## HfV2S3Se3 (space group P3m1)
rev-vdW-DF2 results
net magnetic moment: 0.23 μB/atom

## Cu2MnSiSe4 (space group I-42m)
LDA results
shear modulus (Hill average): 25.71 GPa
Young's modulus (Hill average): 69.47 GPa
elastic constant C11: 100.0 GPa
elastic constant C12: 72.50 GPa
elastic constant C13: 64.21 GPa
elastic constant C33: 98.05 GPa

## Bi3S3O2 (space group I4/mmm), +2.4% biaxial strain in the (001) plane
DSH results
calculated smallest direct gap: 0.788 eV

## LuNbS4 (space group I41/a)
r2SCAN results
density: 4.957 g/cm³
mean distance to the nearest neighbour: 2.380 Å
lattice constant a: 6.227 Å
lattice constant c: 13.69 Å
mean distance from Lu to its 8 nearest neighbours: 2.815 Å

## LaYV2O8 (space group I-4), -3% biaxial strain in the (100) plane
PBEsol results
volume: 12.0 Å³/atom

## vanadium ditelluride (space group R3m)
r2SCAN+D3(BJ) results
volume: 25.8 Å³/atom
experiment: VTe2 (C2/m): volume = 24.47 Å³/atom (diffraction)

## kesterite Ag2ZnSiS4
HSE06 results
calculated band gap: 2.78 eV
experiment: Ag2ZnSiS4 (Pc): optical gap = 3.28 eV

## RbKPdBr2Cl2 (space group P2/m)
AM05 results
formation energy: -1.43 eV/atom

## RbLaSeTe (space group R3m)
r2SCAN results
formation energy: -1.93 eV/atom

## RuCoAl (space group Cmcm)
LDA results
formation energy: -0.17 eV/atom

## fcc platinum, +1% uniaxial strain along [111]
PBEsol results
resistivity from phonons at 300 K (in the basal plane): 7.726 μΩ cm
resistivity from phonons at 300 K (along c): 8.236 μΩ cm
electron-phonon coupling constant λ: 0.538
electrons' mean free path at 300 K: 5.898 nm
experiment: unstrained Pt (Fm-3m): resistivity = 10 μΩ cm (bulk), resistivity = 10.6 μΩ cm (wire), electron–phonon coupling constant = 0.6 (empirical, from tunnelling, Tc and specific heat)

## Zr2Ir3Ga2 (space group R-3m)
r2SCAN results
density: 12.19 g/cm³
mean distance to the nearest neighbour: 2.574 Å
lattice constant a: 4.556 Å
lattice constant c: 20.42 Å
mean distance from the Ga site to its 11 nearest neighbours: 2.891 Å

## KAuSe2 (space group P4/mbm), -2% biaxial strain in the (100) plane
HISS results
calculated band gap: 2.12 eV

## La3ZnN (space group P4/mmm)
LDA results
density of states within about 0.2 eV of the Fermi level: 0.814 states/eV per atom

## TiRh2Cu (space group P4/mmm)
r2SCAN+SOC results
volume: 13.4 Å³/atom

## Zr2GaBi3 (space group P-4m2)
HSE06 results
volume: 24.1 Å³/atom

## Rb2ZrBr5I (space group I4mm)
GW (G0W0@PBE) results
calculated band gap: 4.43 eV

## GaBP2 (space group R3m)
PBEsol results
volume: 15.6 Å³/atom

## CoAuAg2 (space group R3m)
HSE06 results
density of states within about 0.2 eV of the Fermi level: 0.280 states/eV per atom
spin polarisation near the Fermi level: -13.76 %
largest spin moment on one atom: 1.995 μB

## VNIF3 (space group P-1)
rVV10 results
density: 3.700 g/cm³
mean distance to the nearest neighbour: 1.817 Å
lattice constant a: 4.936 Å
lattice constant b: 6.972 Å
lattice constant c: 7.529 Å
mean distance from the F site to its first shell of neighbours: 1.914 Å

## CsNa2LaI6 (space group R3)
PBEsol results
volume: 43.8 Å³/atom

## Ni2AuAl (space group P4/mmm)
HISS results
remark: without LO-TO splitting
highest zone-center phonon frequency: 273 cm-1

## gadolinium vanadate (space group P4/nbm), -3% uniaxial strain along [110]
optB86b-vdW+U+SOC results
net magnetic moment: 1.16 μB/atom

## Ag5AuO4 (space group C2/m)
SevenNet-l3i5 (machine-learned potential) results
remark: doubtful: it relaxed to a cell whose proportions differ from the given one's by over 8%
volume: 18.1 Å³/atom